[EAM (force field)] monoclinic W₅Mo₂ (No. 12) (remark: without LO-TO splitting): highest Γ-point phonon frequency = 260 cm⁻¹
[DFT-PBEsol] cubic MoCo₃(111) surface (No. 221), thickness t = 6.1 Å: DOS within ~0.2 eV of EF = 1.345 states/eV per atom, near-EF spin polarization = -30.75 %, highest spin moment of any atom = 0.652 μB
[DFT-PBEsol] orthorhombic Pt₂GeSi (No. 51), neutral antisite Ge on the Pt sublattice (next to 2 Ge and 4 Si), 32-atom simulation cell: average outward displacement of the defect's nearest neighbors = 0.054 angstrom, maximum host-atom displacement = 0.108 angstrom
[DFT-r2SCAN] tetragonal hafnium oxide: maximum zone-centre vibrational frequency of the computational cell = 721.5 cm⁻¹
[BLYP] tetragonal SiGe (No. 119), In substitutional on Si (next to 2 Ge and 2 Si), 1-in-15 replacement (remark: doubtful: it includes the strain energy of another functional's geometry): ΔE_sub = 0.85 eV
[DFT-PBEsol] orthorhombic iron tetraboride, C substitutional on B (7-fold site), doped with 6.25% carbon: DOS within ~0.4 eV of EF = 0.374 states/eV per atom
[HSE06+D3(BJ)] monoclinic Ga₄AsSb₃(010) surface (No. 8), thickness t = 10.6 Å: electron affinity = 3.87 eV
[DFT (LDA)] rhombohedral aluminum carbide, N substitutional on C (4-fold site), doped at 1 in 12, biaxially strained by -1.5% in the (0001) plane (remark: doubtful): cell spin magnetic moment = 0.004 μB, highest spin moment of any atom = 0.000 μB
[PET-OMat-S (machine-learned potential)] orthorhombic Hf₄TiCrN₆ (No. 65): compression modulus = 245 GPa
[DFT-r2SCAN] tetragonal HfTa₂C₃ (No. 139), Zr substitutional on Hf, doped with 11.1% zirconium: DOS within ~0.4 eV of EF = 0.284 states/eV per atom
[DFT-PBE] cubic PdSb₂ (palladium diantimonide) (No. 205), (001) facet, thickness t = 9.8 Å: WF = 4.38 eV
[RPBE+D3] tetragonal SrSnP (No. 129): DOS within ~0.2 eV of EF = 0.263 states/eV per atom
[DFT-PBE] LiMg2Ga (Fm-3m): computed Eg = 0.00 eV
[SevenNet-l3i5 (machine-learned potential)] rutile-type ZrO2 (P42/mnm), (001) surface, 4.8 Å film: specific surface energy = 2.00 J/m²; vs measured: ZrO2 (monoclinic, P21/c): mean surface energy = 3.4 J/m² (surface enthalpy, anhydrous surface, averaged over facets, calorimetry on nanoparticles)
[DFT-PBE] w-boron nitride(112̄0) surface, thickness t = 3.8 Å: mean nearest-neighbor separation = 1.461 angstrom, z_max − z_min of the slab's atomic positions = 2.534 angstrom, shortest interatomic distance = 1.417 angstrom
[DFT-PBE] alpha-tungsten disilicide(100) surface, thickness t = 6.5 Å: DOS within ~0.2 eV of EF = 0.708 states/eV per atom
[PET-MAD-S 1.6 (machine-learned potential)] monoclinic HfTiSi₄(001) surface (No. 12), thickness t = 7.2 Å: specific surface energy = 1.88 J/m²
[DFT-PBEsol] rhombohedral NaLaO₂ (sodium lanthanum oxide) (No. 166), Hg substitutional on Na, 1-in-7 replacement: ΔE_sub = 2.88 eV
[DFT-PBE] fluorite-type titanium hydride, Bi substitutional on Ti, 1-in-8 replacement (remark: doubtful: the average over energy may be far from the value at the Fermi level itself, and can even change the other way): DOS within ~0.4 eV of EF = 0.494 states/eV per atom
[PET-MAD-S 1.6 (machine-learned potential)] B1 zinc oxide: V/N = 9.7 Å^3/atom; vs measured: ZnO (P63mc): volume = 11.80 Å³/atom (diffraction)
[DFT (LDA)] orthorhombic NbWMo(010) surface (No. 42), thickness t = 6.7 Å: WF = 4.94 eV
[DFT-r2SCAN] monoclinic In₂Al₂Se₃S₃ (No. 5) (remark: doubtful: it includes the strain energy of another functional's geometry): ΔHf = -0.85 eV per atom
[PET-OMat-S (machine-learned potential)] monoclinic Ti₂Si₃Ge (No. 5): V/N = 14.6 Å^3/atom
[PET-OMAD-S (machine-learned potential)] wurtzite germanium carbide: V/N = 11.9 Å^3/atom